Calculated properties

formula	symmetry	system	method	remark	result	lab value
9R-barium ruthenium trioxide	-	under +5.4% shear between [11̄00] and [112̄0]	DFT-LDA	-	density of states within about 0.4 eV of the Fermi level 0.602 states/eV per atom	-
ordered Si₀.₅Sn₀.₅	P6̄m2, #187	(0001) in-plane biaxial strain of +0.8%	r²SCAN	-	energy relative to the unstrained cell 1.677 meV/atom; mean in-plane stress, positive in tension 1.230 GPa	-
VRh₂	Cmcm, #63	-	SevenNet-0 (machine-learned potential)	-	bulk modulus 245 GPa	-
YNiP2	I-4m2	-	PBEsol+DMFT	-	largest lasting moment of a d shell in the paramagnet 0.030 μB; largest instantaneous moment of a d shell 0.983 μB; mass enhancement of the quasiparticles 1.072	-
La2Rh2Ag	P2/m	-1.2% biaxial strain in the (001) plane	HSE12s	-	volume 23 Å³ per atom	-
KRbIn₂As₂O	Cm, #8	under +0.75% shear between [010] and [100]	HSE	-	lowest optical phonon at the zone centre (negative if imaginary) 60.25 cm⁻¹	-
SrSn₅	P6/mmm, #191	-	MACE-MPA-0 (machine-learned potential)	without LO-TO splitting	top optical phonon 129 cm⁻¹	-
rubidium bisulfide (RbHS)	R3m, #160	at a pressure of 3 GPa	r2SCAN+D3(BJ)	-	lowest optical phonon at the zone centre (negative if imaginary) 109.7 cm⁻¹; mean electronic relative permittivity 3.027; long-wavelength refractive index (mean over directions) 1.740; birefringence (extraordinary less ordinary index) -0.063	-
wurtzite indium monophosphide	P6₃mc, #186	uniaxially strained by +0.75% along [11̄00]	WC	-	volume 25 Å³ per atom	unstrained InP (F-43m): volume 25.41 Å³/atom (diffraction)
RbAlBr3Cl3	P1	-	MACE-MPA-0 (machine-learned potential)	-	elastic Debye temperature 107.5 K	-
ordered W₀.₂₅Mo₀.₇₅Te₂	Imm2, #44	-	r2SCAN+rVV10	doubtful	mean electron mass 0.50 electron masses	-
ReIr5	Cmmm	-	MACE-MPA-0 (machine-learned potential)	-	volume 14 Å³ per atom	-
LaY₂Tl₃Se₆	C2/m, #12	-	GGA-PBEsol	-	energy of formation -1.4 eV per atom	-
tellurium(IV) oxide (TeO₂)	C2, #5	at a pressure of 4.5 GPa	DD-r2SCANH	-	computed smallest direct gap 4.298 eV	TeO2 (alpha-TeO2 (paratellurite), P41212) at ambient pressure: smallest direct gap 3.79 eV (powder, diffuse reflectance spectroscopy)
V₆N₂O	P3̄1m, #162	-	GGA-PBEsol	-	elastic constant C33 438.7 GPa; elastic constant C44 105.5 GPa; Poisson's ratio (Hill average) 0.283; longitudinal speed of sound in a polycrystal 8.162 km/s; transverse speed of sound in a polycrystal 4.492 km/s; elastic Debye temperature 684.8 K	-
K₂Na₂TiTe₄	C222, #21	(100) in-plane biaxial strain of -2%	vdW-DF3-opt2	-	computed smallest direct gap 1.212 eV	-
ScPt₂Zn₃	P6/mmm, #191	biaxially strained by +1% in the (0001) plane, cell otherwise fixed	HISS	-	computed band gap 0.0 eV	-
K2CaCl4	C2/m	+2% biaxial strain in the (010) plane, other dimensions held	r²SCAN	-	lowest optical phonon at the zone centre (negative if imaginary) 71.02 cm⁻¹; mean electronic relative permittivity 2.417; long-wavelength refractive index (mean over directions) 1.555	-
SnGe	P-3m1	at 4 GPa	GFN1-xTB (tight binding)	without LO-TO splitting	top optical phonon 245 cm⁻¹	-
germanium ditelluride (GeTe₂)	Fdd2, #43	-	GGA-PBEsol	-	volume 35 Å³ per atom	-
Sc₂InGaN₄	P3m1, #156	uniaxially strained by +1.6% along [0001]	optB88-vdW	-	volume 14 Å³ per atom	-
Rb₂SrOsO₆	Fm3̄m, #225	-	HSE	-	computed band gap 2.2 eV	-
VTiSiGe₃	C2, #5	-	GGA-PBEsol	-	lowest optical phonon at the zone centre (negative if imaginary) 110.1 cm⁻¹; electron-phonon coupling constant λ 0.211; electrons' mean free path at 300 K 12.30 nm	-
Rb₂LiRhF₆	Fm3̄m, #225	-	HSE	-	density 4.604 g/cm³; mean distance to the nearest neighbour 2.193 Å; lattice constant a 8.289 Å; mean distance from the Li site to its 6 nearest neighbours 2.157 Å	-